Simulation summary

LaVF7 (P-1) by the learned potential PET-OMATPES, at its own relaxed structure and not DFT's -> volume in a learned potential, at its own relaxed structure 13.35 Å³ per atom, formation energy in a learned potential, at its own relaxed structures -3.716 eV per atom, energy above rivals in a learned potential, at its own relaxed structures 3 meV per atom
zirconium mononitride (P63/mmc, #194) by the learned potential PET-MAD, at its own relaxed structure and not DFT's -> volume in a learned potential, at its own relaxed structure 17.08 Å³ per atom, formation energy in a learned potential, at its own relaxed structures -1.370 eV per atom, energy above rivals in a learned potential, at its own relaxed structures 591 meV per atom [measured: ZrN (B1, Fm-3m): formation enthalpy = -365.5 kJ/mol, or -1.894 eV/atom; ZrN (Fm-3m): volume = 11.99 Å³/atom (diffraction)]
Zr2WO7 (C2/c, #15) by the learned potential PET-MAD, at its own relaxed structure and not DFT's -> volume in a learned potential, at its own relaxed structure 14.94 Å³ per atom, formation energy in a learned potential, at its own relaxed structures -3.070 eV per atom, energy above rivals in a learned potential, at its own relaxed structures 108 meV per atom
BaMo2O6 (P-1, #2) by the learned potential PET-MAD, at its own relaxed structure and not DFT's -> volume in a learned potential, at its own relaxed structure 17.38 Å³ per atom, formation energy in a learned potential, at its own relaxed structures -2.410 eV per atom, energy above rivals in a learned potential, at its own relaxed structures 138 meV per atom
BaCu3PSe5 (P1, #1) by the learned potential PET-MAD, at its own relaxed structure and not DFT's -> volume in a learned potential, at its own relaxed structure 26.48 Å³ per atom, formation energy in a learned potential, at its own relaxed structures -0.575 eV per atom, energy above rivals in a learned potential, at its own relaxed structures 130 meV per atom
AgAl (Pmmn, #59) by the learned potential PET-MAD, at its own relaxed structure and not DFT's -> volume in a learned potential, at its own relaxed structure 16.46 Å³ per atom, formation energy in a learned potential, at its own relaxed structures -0.028 eV per atom, energy above rivals in a learned potential, at its own relaxed structures 18 meV per atom [measured: AgAl (R-3m): volume = 17.18 Å³/atom (diffraction)]
AuP2 (C2/c, #15) by the learned potential PET-MAD, at its own relaxed structure and not DFT's -> volume in a learned potential, at its own relaxed structure 18.44 Å³ per atom, formation energy in a learned potential, at its own relaxed structures -0.152 eV per atom, energy above rivals in a learned potential, at its own relaxed structures -16 meV per atom
Ag2O (Pnnm) by the learned potential PET-MAD, at its own relaxed structure and not DFT's -> volume in a learned potential, at its own relaxed structure 15.33 Å³ per atom, formation energy in a learned potential, at its own relaxed structures -0.039 eV per atom, energy above rivals in a learned potential, at its own relaxed structures 114 meV per atom [measured: Ag2O (Pn-3m): volume = 17.98 Å³/atom (diffraction), formation enthalpy = -30.54 kJ/mol, or -0.10551 eV/atom (298 K)]
barium tellurite (Cm, #8) by the learned potential PET-MAD, at its own relaxed structure and not DFT's -> volume in a learned potential, at its own relaxed structure 18.21 Å³ per atom, formation energy in a learned potential, at its own relaxed structures -1.984 eV per atom, energy above rivals in a learned potential, at its own relaxed structures 104 meV per atom [measured: BaTeO3 (P21/m): volume = 18.76 Å³/atom (diffraction)]
SrSnC (P63mc) by the learned potential PET-MAD, at its own relaxed structure and not DFT's -> volume in a learned potential, at its own relaxed structure 21.19 Å³ per atom, formation energy in a learned potential, at its own relaxed structures 0.156 eV per atom, energy above rivals in a learned potential, at its own relaxed structures 692 meV per atom
Ca3Cu10N6 (P4/mmm, #123) by the learned potential PET-MAD, at its own relaxed structure and not DFT's -> volume in a learned potential, at its own relaxed structure 12.35 Å³ per atom, formation energy in a learned potential, at its own relaxed structures -0.182 eV per atom, energy above rivals in a learned potential, at its own relaxed structures 129 meV per atom
B20 cobalt monogermanide (P213, #198) by the learned potential PET-OMATPES, at its own relaxed structure and not DFT's -> volume in a learned potential, at its own relaxed structure 12.04 Å³ per atom, formation energy in a learned potential, at its own relaxed structures -0.067 eV per atom, energy above rivals in a learned potential, at its own relaxed structures 38 meV per atom
V8Fe3Ir4 (P42/mnm, #136) by the learned potential PET-OMATPES, at its own relaxed structure and not DFT's -> volume in a learned potential, at its own relaxed structure 13.49 Å³ per atom, formation energy in a learned potential, at its own relaxed structures -0.341 eV per atom, energy above rivals in a learned potential, at its own relaxed structures 114 meV per atom
Ag2PtZrO5 (C2, #5) by the learned potential PET-MAD, at its own relaxed structure and not DFT's -> volume in a learned potential, at its own relaxed structure 13.14 Å³ per atom, formation energy in a learned potential, at its own relaxed structures -1.387 eV per atom, energy above rivals in a learned potential, at its own relaxed structures 137 meV per atom
Zn2Al2O5 (P3, #143) by the learned potential PET-MAD, at its own relaxed structure and not DFT's -> volume in a learned potential, at its own relaxed structure 10.35 Å³ per atom, formation energy in a learned potential, at its own relaxed structures -2.537 eV per atom, energy above rivals in a learned potential, at its own relaxed structures 91 meV per atom
ZrCS (C2/m, #12) by the learned potential PET-MAD, at its own relaxed structure and not DFT's -> volume in a learned potential, at its own relaxed structure 18.05 Å³ per atom, formation energy in a learned potential, at its own relaxed structures -1.025 eV per atom, energy above rivals in a learned potential, at its own relaxed structures 270 meV per atom
Pt7Ta4Te6 (P63/m, #176) by the learned potential PET-MAD, at its own relaxed structure and not DFT's -> volume in a learned potential, at its own relaxed structure 23.73 Å³ per atom, formation energy in a learned potential, at its own relaxed structures -0.428 eV per atom, energy above rivals in a learned potential, at its own relaxed structures 181 meV per atom
U2IrZn3 (P63/mmc, #194) by the learned potential PET-OMATPES, at its own relaxed structure and not DFT's -> volume in a learned potential, at its own relaxed structure 17.58 Å³ per atom, formation energy in a learned potential, at its own relaxed structures -0.364 eV per atom, energy above rivals in a learned potential, at its own relaxed structures 2 meV per atom
rhombohedral Sb (R-3m) by the learned potential PET-MAD, at its own relaxed structure and not DFT's -> volume in a learned potential, at its own relaxed structure 30.28 Å³ per atom, formation energy in a learned potential, at its own relaxed structures 0.219 eV per atom, energy above rivals in a learned potential, at its own relaxed structures 219 meV per atom [measured: volume = 30.21 Å³/atom (299 K, diffraction); Sb (amorphous, IV, explosive): formation enthalpy = 2.54 kcal/mol (298 K, relative to crystalline Sb III)]
HgReO3 (F-43m, #216) by the learned potential PET-MAD, at its own relaxed structure and not DFT's -> volume in a learned potential, at its own relaxed structure 14.03 Å³ per atom, formation energy in a learned potential, at its own relaxed structures -1.244 eV per atom, energy above rivals in a learned potential, at its own relaxed structures 163 meV per atom
Ga2Sn2O7 (Pm, #6) by the learned potential PET-MAD, at its own relaxed structure and not DFT's -> volume in a learned potential, at its own relaxed structure 12.93 Å³ per atom, formation energy in a learned potential, at its own relaxed structures -1.906 eV per atom, energy above rivals in a learned potential, at its own relaxed structures 59 meV per atom
Mn7Fe2Ge7 (P312) by the learned potential PET-OMATPES, at its own relaxed structure and not DFT's -> volume in a learned potential, at its own relaxed structure 14.43 Å³ per atom, formation energy in a learned potential, at its own relaxed structures -0.101 eV per atom, energy above rivals in a learned potential, at its own relaxed structures 129 meV per atom
BaZnW2Te6 (P1, #1) by the learned potential PET-MAD, at its own relaxed structure and not DFT's -> volume in a learned potential, at its own relaxed structure 31.17 Å³ per atom, formation energy in a learned potential, at its own relaxed structures -0.464 eV per atom, energy above rivals in a learned potential, at its own relaxed structures 165 meV per atom
Zn3B4Sb5 (P1) by the learned potential PET-MAD, at its own relaxed structure and not DFT's -> volume in a learned potential, at its own relaxed structure 19.84 Å³ per atom, formation energy in a learned potential, at its own relaxed structures 0.039 eV per atom, energy above rivals in a learned potential, at its own relaxed structures 102 meV per atom
Nb2SeO7 (P-1) by the learned potential PET-MAD, at its own relaxed structure and not DFT's -> volume in a learned potential, at its own relaxed structure 14.04 Å³ per atom, formation energy in a learned potential, at its own relaxed structures -2.214 eV per atom, energy above rivals in a learned potential, at its own relaxed structures 22 meV per atom
BiAl3Te6 (P-31c) by the learned potential PET-MAD, at its own relaxed structure and not DFT's -> volume in a learned potential, at its own relaxed structure 45.23 Å³ per atom, formation energy in a learned potential, at its own relaxed structures -0.503 eV per atom, energy above rivals in a learned potential, at its own relaxed structures 3 meV per atom
TaCoB2 (Pnma) by the learned potential PET-OMATPES, at its own relaxed structure and not DFT's -> volume in a learned potential, at its own relaxed structure 9.40 Å³ per atom, formation energy in a learned potential, at its own relaxed structures -0.622 eV per atom, energy above rivals in a learned potential, at its own relaxed structures 17 meV per atom
HfMo3O8 (P3m1) by the learned potential PET-MAD, at its own relaxed structure and not DFT's -> volume in a learned potential, at its own relaxed structure 11.49 Å³ per atom, formation energy in a learned potential, at its own relaxed structures -2.498 eV per atom, energy above rivals in a learned potential, at its own relaxed structures 38 meV per atom
MnAl2 (C2/c, #15) by the learned potential PET-OMATPES, at its own relaxed structure and not DFT's -> volume in a learned potential, at its own relaxed structure 14.06 Å³ per atom, formation energy in a learned potential, at its own relaxed structures -0.244 eV per atom, energy above rivals in a learned potential, at its own relaxed structures 47 meV per atom
Hf2SnSe6 (P-31m) by the learned potential PET-MAD, at its own relaxed structure and not DFT's -> volume in a learned potential, at its own relaxed structure 27.26 Å³ per atom, formation energy in a learned potential, at its own relaxed structures -1.134 eV per atom, energy above rivals in a learned potential, at its own relaxed structures 35 meV per atom
GdIn2O4 (Pbam, #55) by the learned potential PET-OMATPES, at its own relaxed structure and not DFT's -> volume in a learned potential, at its own relaxed structure 15.52 Å³ per atom, formation energy in a learned potential, at its own relaxed structures -2.307 eV per atom, energy above rivals in a learned potential, at its own relaxed structures 120 meV per atom
SrSn2Bi2 (R-3m, #166) by the learned potential PET-MAD, at its own relaxed structure and not DFT's -> volume in a learned potential, at its own relaxed structure 34.61 Å³ per atom, formation energy in a learned potential, at its own relaxed structures -0.337 eV per atom, energy above rivals in a learned potential, at its own relaxed structures 100 meV per atom